orthorhombic GeHfTe₄ [Cmc2₁, no. 36], (110) facet, slab thickness = 11.5 Å | HSE06@PBE | calculated band gap: 1.0 eV; vs measured: bulk GeHfTe4 (Cmc21): optical gap 0.6 eV (assuming an indirect gap, at room temperature, from a Tauc plot of absorption)
spinel CdIn₂O₄ [Fd-3m, no. 227], neutral cadmium vacancy, 28-atom simulation cell | DFT-PBE | net spin moment of the cell: 2 μB | largest spin moment on one atom: 0.505 μB
trigonal ordered InP₀.₅Sb₀.₅ [P3m1, no. 156], (11-20) facet, slab thickness = 6.5 Å | DFT (LDA) | calculated smallest direct gap: 0.972 eV
karrooite (MgO₅Ti₂), (001) facet, slab thickness = 5.1 Å | DFT (LDA) | calculated smallest direct gap: 2.964 eV; vs measured: bulk MgO5Ti2 (Cmcm): band gap 3.6 eV (298 K)
trigonal S₃SeVW [P3m1, no. 156] | PBE+D3(BJ) | lattice constant a: 3.182 Å | lattice constant c: 11.98 Å
tetragonal ordered In₀.₅Al₀.₅P [P-4m2, no. 115], neutral copper in an interstitial position, 32-atom supercell, referenced to the pure elements | DFT-PBE | defect formation energy: 1.8 eV
monoclinic As₂Ga₃InPSb [Pm, no. 6] | DFT-PBE | volume: 27 Å³/atom
GeSi9 [Cm], B substituting for Si (site 3 of 9), 1 in 27 | TPSS | calculated widest gap near the Fermi level: 0.443 eV | calculated gap between filled and empty levels: 0.000 eV
rhombohedral BiSSbTe₂ [R3m, no. 160] | PBEsol+D3(BJ) | calculated smallest direct gap: 0.159 eV
monoclinic Al₃As₂GaPSb [Pm, no. 6] | DFT-PBEsol | Vickers hardness (empirical estimate): 5.538 GPa | longitudinal speed of sound in a polycrystal: 5.432 km/s | transverse speed of sound in a polycrystal: 3.037 km/s | elastic Debye temperature: 350.6 K
orthorhombic GeMgN₂ [Pna2₁, no. 33] | r2SCAN+D3(BJ)-ATM | volume: 12 Å³/atom
hexagonal CGeSi₂ [P6₃mc, no. 186], (11-20) facet, slab thickness = 8.6 Å | DFT-PBEsol | surface energy: 0.4 J/m2
WMoN [I-4m2], (100) surface, 6.3 Å film | rSCAN (remark: doubtful: it includes the strain energy of another functional's geometry) | surface energy: 2.1 J/m2
fcc Ag | DFT-PBEsol | bulk modulus: 119 GPa; vs measured: bulk modulus 103.6 GPa (single crystal, from (C11+2C12)/3, ultrasonic)
tetragonal ordered InP₀.₅As₀.₅ [P-4m2, no. 115], neutral indium interstitial, 32-atom supercell, referenced to the pure elements | DFT-PBEsol (remark: doubtful: it includes the strain energy of another functional's geometry) | defect formation energy: 2.3 eV
monoclinic InN₆ScY₄ [Cm, no. 8] | DFT-PBE | energy of formation: -1.4 eV/atom
Cr2Si2TeS5, sheet | rSCAN (remark: not the ground state; doubtful: it includes the strain energy of another functional's geometry) | energy of mixing from CrSiTe3 and CrSiS3 as such sheets: 18.05 meV/atom
rhombohedral ordered Ga₀.₄In₀.₆As [R3m, no. 160], (11-20) facet, slab thickness = 4.2 Å | DFT (LDA) | electron affinity: 3.7 eV
orthorhombic ordered MoAs₀.₅P₀.₅ [Pmn2₁, no. 31], (100) facet, slab thickness = 9.8 Å | DFT-r2SCAN | work function: 4.4 eV
hexagonal GaN₃Sr₃ [P6₃/m, no. 176] | PET-OMat-S (machine-learned potential) | energy of formation: -0.7 eV/atom
2H epsilon-GaSe, silicon incorporated on the gallium sublattice (site 2 of 2), +1% biaxial strain in the (0001) plane, 1/16 doping | PBE+D3(BJ) (remark: doubtful) | net spin moment of the cell: 0.187 μB | largest spin moment on one atom: 0.018 μB
tetragonal Pt₂Si₂Y [P4/nmm, no. 129], neutral silicon vacancy (4-fold site), 30-atom supercell, referenced to the pure elements | SevenNet-0 (machine-learned potential) | defect formation energy: 1.1 eV
hexagonal BiMn₂Sb [P-6m2, no. 187] | DFT-PBE | energy of formation: 0.1 eV/atom
monoclinic Br₂I₂PbSr [C2/m, no. 12] | PBE+D3(BJ) | mean spacing of the layers: 6.764 Å